HSEsol run on t-hafnium oxide finished: theoretical band gap = 6.21 eV; vs experimental value: HfO2 (amorphous): band gap 5.7 eV (electron energy loss spectroscopy)
HSE06@PBE run on rhombohedral yttrium oxide (Y₂O₃) (space group R3̄c) finished: theoretical band gap = 6.15 eV; vs experimental value: Y2O3 (Ia-3): band gap 5.6 eV (approximate value)
GGA-PBEsol run on Ti2Sn2S7Se, sheet, +3.2% uniaxial strain along a shortest lattice vector finished: theoretical band gap = 0.00 eV
revPBE run on rhombohedral Nb₃Mo₃Al₂ (space group R32), +2% biaxial strain in the (0001) plane, other dimensions held finished: theoretical band gap = 0.00 eV
HSE06@PBE run on monoclinic WSi₃O₈ (space group C2), +1% uniaxial strain along [001] finished: theoretical band gap = 2.66 eV
GGA-PBE run on cubic germanium telluride (space group Fm3̄m) finished: theoretical band gap = 0.39 eV; vs experimental value: GeTe (R3m): optical gap 0.5 eV
HSE run on PbHfO2S (space group P4/mmm), at 9 GPa finished: theoretical band gap = 1.77 eV
GW (G0W0@PBEsol) run on trigonal Cu₂AlGaO₄ (space group P3̄m1), -3% biaxial strain in the (0001) plane, other dimensions held finished: theoretical band gap = 2.51 eV; vs experimental value: unstrained CuAl0.5Ga0.5O2 (alloy, R-3m): band gap 2.84 eV (optical absorption)
GGA-PBE run on cubic Ba₃WS₆ (space group Fm3̄m) (remark: doubtful: the gap is so narrow that the bands may be crossed or inverted) finished: theoretical band gap = 0.11 eV
HSE06@PBE run on δ-MgB₂H₈, -1% biaxial strain in the (100) plane finished: theoretical band gap = 6.58 eV
GGA-PBEsol run on orthorhombic CaSrZr₂O₆ (space group Amm2) finished: theoretical band gap = 3.51 eV
GGA-PBE run on monoclinic FeSbTe₄ (space group P2/m), +5.4% shear strain between [010] and [001] finished: theoretical band gap = 0.00 eV
GGA-PBEsol run on Y2ScAlO6 (space group P4/mmm) finished: theoretical band gap = 2.31 eV
GGA-PBE run on tetragonal yttrium oxytelluride (Y₂O₂Te) (space group I4/mmm) finished: theoretical band gap = 1.05 eV
LDA run on zinc-blende gallium antimonide, at 3 GPa finished: theoretical band gap = 0.43 eV; vs experimental value: GaSb (zincblende, F-43m) at ambient pressure: band gap 0.73 eV (300 K)
GW (G0W0@PBE) run on trigonal Sc₂InN₃ (space group P3̄m1), +1% uniaxial strain along [0001] finished: theoretical band gap = 1.97 eV
HSE06+D3(BJ)-ATM run on tetragonal Hf₃SnO₈ (space group I4̄2m) finished: theoretical band gap = 5.23 eV
HSE06@PBE run on tetragonal K₂PbSnCl₆ (space group P4/mmm) finished: theoretical band gap = 1.92 eV
RPBE run on Cu2RhCoAl4 (space group P4/mmm) finished: theoretical band gap = 0.00 eV
GGA-PBE run on monoclinic GeSi₂ (space group C2/m), +3% uniaxial strain along [100], other dimensions held finished: theoretical band gap = 0.30 eV
HSE run on trigonal platinum disulfide (PtS₂) (space group P3̄m1), +2% biaxial strain in the (0001) plane, other dimensions held finished: theoretical band gap = 0.50 eV; vs experimental value: unstrained PtS2 (P-3m1): band gap 0.7 eV (powder, quoted from Hulliger)
GGA-PBEsol run on tetragonal InScAl₂O₆ (space group I4̄2m) finished: theoretical band gap = 1.72 eV
HSE06@PBE run on tetragonal tin dioxide (SnO₂) (space group P4₂/nmc) finished: theoretical band gap = 2.09 eV; vs experimental value: SnO2 (P42/mnm): band gap 3.5 eV (approximate)
HSEsol run on LaAgTa2O7 (space group I-4m2), -3% uniaxial strain along [110] finished: theoretical band gap = 2.68 eV